{"compound": "EuMg2Sb2", "space_group": "P-3m1", "method": "PBE0", "unit cell dimension a [Å]": 4.707, "lattice parameter c [Å]": 7.779, "experiment": "a = 4.686, c = 7.723 Å (trigonal CaAl2Si2-type, 300 K, powder XRD)"}